[r2SCAN+rVV10] Fr2NaAgS2 (space group C2/m, monoclinic): calculated band gap = 1.85 eV
[DFT (r2SCAN)] NbCoAs (space group Pnma), neutral Nb vacancy, 24-atom cell: average outward relaxation of the first-neighbor shell around the defect = -0.030 Å, max. displacement of host atoms = 0.279 Å
[MACE-MPA-0 (machine-learned potential)] Bi2AsSe (space group R-3m, rhombohedral) (remark: doubtful: it relaxed to a cell whose proportions differ from the given one's by over 8%): frequency of the lowest Γ-point optical mode (negative values denote imaginary frequencies) = -48.39 cm⁻¹
[BEEF-vdW] SrPdZnGa2 (space group I-4m2, tetragonal): density of states within about 0.2 eV of the Fermi energy = 0.531 states/eV per atom
[MACE-MPA-0 (machine-learned potential)] SrScAg2 (space group P4/mmm, tetragonal), In_Ag defect, 1/16 substitution: energy of substitution = -0.33 eV
[DFT (r2SCAN)] Fe3Co3Ni (space group Fmm2, orthorhombic): magnetic moment = 2.07 μ_B/atom
[DFT (PBEsol)] NbWCN (space group Cm, monoclinic), V_W (q = 0) defect (site 2 of 2), supercell size: 24 atoms: density of states within about 0.4 eV of the Fermi energy = 0.307 states/eV per atom
[DFT (PBEsol)] BaNi2SnSb (space group P4/nmm): frequency of the lowest Γ-point optical mode (negative values denote imaginary frequencies) = -37.64 cm⁻¹
[rVV10] NbMoSeTe3 (space group P3m1, trigonal), Sb_Nb defect, 1/4 substitution: density of states within about 0.4 eV of the Fermi energy = 0.395 states/eV per atom, total spin moment per cell = 0.000 μB, largest single-site spin moment (m_max) = 0.000 μB
[DFT (LDA)] niobium(IV) telluride (space group P-6m2, hexagonal): calculated band gap = 0.00 eV [measured: NbTe2 (C2/m): band gap 0 eV (a metal, no gap)]
[DFT (PBEsol)] LaIr4B4 (space group P42/n), (001) surface, 7.9 Å film: calculated band gap = 0.00 eV
[DFT (PBEsol)] InAl3PAs3 (space group R3m, rhombohedral), (11-20) surface, t_film = 10.1 Å: IP = 5.34 eV
[DFT (LDA)] CdSn5Se6 (space group C2/m, monoclinic), (010) surface, t_film = 18.8 Å: work function Φ = 4.64 eV
[B3PW91] Pb2SSe (space group Pm, monoclinic), Te_S defect (site 1 of 3), 1/12 substitution (remark: doubtful: the cells may differ in a second way, such as a distortion that only some of them made, so their differences needn't come from the stated change): calculated widest gap in the density of states around E_F = 1.443 eV, calculated E_LUMO − E_HOMO = 1.443 eV [measured: undoped PbS0.5Se0.5 (alloy, Fm-3m): band gap 0.33 eV (300 K)]
[r2SCAN+SOC] SrPd2Si2 (space group I4/mmm, tetragonal), (100) surface, t_film = 4.3 Å: work function Φ = 3.52 eV
[DFT (PBEsol)] CsTaAs2O8 (space group C2/m, monoclinic): volume = 18.0 Å³/atom
[hybrid DFT (HSE06)] MgY2N (space group P63/mmc, hexagonal), Co_Mg defect, 1/8 substitution (remark: doubtful): density of states within about 0.4 eV of the Fermi energy = 0.512 states/eV per atom, DOS spin polarization near E_F = -7.54 %, total spin moment per cell = 7.968 μB, largest single-site spin moment (m_max) = 1.974 μB
[revTPSS] Nb2Mn3Ge (space group R-3m, rhombohedral), V_Ge (q = 0) defect, relative to the pure elements, supercell of 24 atoms (remark: doubtful: it includes the strain energy of another functional's geometry): ΔE_f = 4.85 eV
[SevenNet-l3i5 (machine-learned potential)] CaZn2P2 (space group P-3m1, trigonal), Ca_Zn (q = 0) defect, relative to the pure elements, supercell of 30 atoms: ΔE_f = -0.49 eV
[MS0] TiRuP (space group P31m, trigonal), S_P defect (next to 6 Ru and 3 Ti), 1/9 substitution (remark: doubtful: it includes the strain energy of another functional's geometry): energy of substitution = 1.26 eV
[r2SCAN+SOC] La2Pd4Al3Si (space group P-4m2, tetragonal), V_Pd (q = 0) defect (site 1 of 3), supercell size: 30 atoms: density of states within about 0.4 eV of the Fermi energy = 0.547 states/eV per atom
[DFT (LDA)] Mg2Au9Zn (space group P4/mmm, tetragonal), B_i (q = 0) defect, relative to the pure elements, supercell of 24 atoms (remark: doubtful: it includes the strain energy of another functional's geometry): ΔE_f = 1.47 eV
[hybrid DFT (HSE06)] MgHf2C (space group R-3m, rhombohedral), (11-20) surface, t_film = 6.5 Å: work function Φ = 3.29 eV
[DFT (r2SCAN)] Sr4Ca2SnGeTe8 (space group C2/m, monoclinic): volume = 34.6 Å³/atom
[DFT (r2SCAN)] SrMg2O3 (space group Immm, orthorhombic), (010) surface, t_film = 8.3 Å: conduction band minimum below the vacuum level = 1.38 eV
[r2SCAN+SOC] Sc5As4Se (space group I4/m, tetragonal), V_Sc (q = 0) defect (next to 5 As and 1 Se), supercell size: 30 atoms: density of states within about 0.4 eV of the Fermi energy = 0.134 states/eV per atom
[HSE12s] VB2F8 (space group C2/m, monoclinic), O_F defect (site 3 of 3), x_O = 6.25% (remark: doubtful): calculated widest gap in the density of states around E_F = 3.414 eV
[DFT (PBEsol)] BaMo3Se3 (space group P63/m, hexagonal): volume = 21.7 Å³/atom
[TM] Al8C3N4 (space group R-3m, rhombohedral), In_Al defect (next to 1 N), 1/24 substitution: density of states within about 0.4 eV of the Fermi energy = 0.099 states/eV per atom
[DFT (r2SCAN)] FrZnI3 (space group Cmc21, orthorhombic): conduction-band effective mass = 0.35 m₀
[DFT (PBEsol)] MgLa2YO (space group P4/mmm, tetragonal): density of states within about 0.4 eV of the Fermi energy = 0.823 states/eV per atom
[v2-sregTM] Mg3Y3AuCu2 (space group P-62m), (10-10) surface, 19.2 Å film: work function Φ = 3.20 eV